DFT results

When orthorhombic Ti₃Sn is calculated with DFT (r2SCAN) (remark: without LO-TO splitting), the top zone-centre optical mode is 285 1/cm.
In the lab, CdIn2S4 (spinel, Fd-3m) shows a highest zone-centre phonon of 374 cm⁻¹ (76 K, A1g, Raman). We ran DFT (r2SCAN) on CdIn2S4 (I-42m) (remark: without LO-TO splitting) and found that its top zone-centre optical mode is 326 1/cm.
We ran DFT (r2SCAN) on HfNb₄ (C2/m) (remark: without LO-TO splitting) and found that its top zone-centre optical mode is 173 1/cm.
We ran DFT (r2SCAN) on Sc₂HfCu (P4/mmm) (-1% axial strain in the [001] direction) (remark: without LO-TO splitting) and found that its top zone-centre optical mode is 194 1/cm.
Measurements on unstrained CaO (Fm-3m) find a highest zone-centre phonon of 295 cm⁻¹ (infrared dielectric response). When CaO (P6₃/mmc) (under biaxial strain of -0.75% in the (0001) plane) is calculated with r²SCAN+D4 (remark: without LO-TO splitting), the top zone-centre optical mode is 545 1/cm.
We ran PET-OMat-S (machine-learned potential) on W2IrNi (Pmmm) (remark: without LO-TO splitting) and found that its top zone-centre optical mode is 234 1/cm.
When RbPCl₃F (P1) (lattice parameters set to RbAsCl₃F values) is calculated with hybrid DFT (HSE06) (remark: without LO-TO splitting), the top zone-centre optical mode is 816 1/cm.
When CuGePTe (R3m) is calculated with DFT (PBEsol) (remark: without LO-TO splitting), the top zone-centre optical mode is 350 1/cm.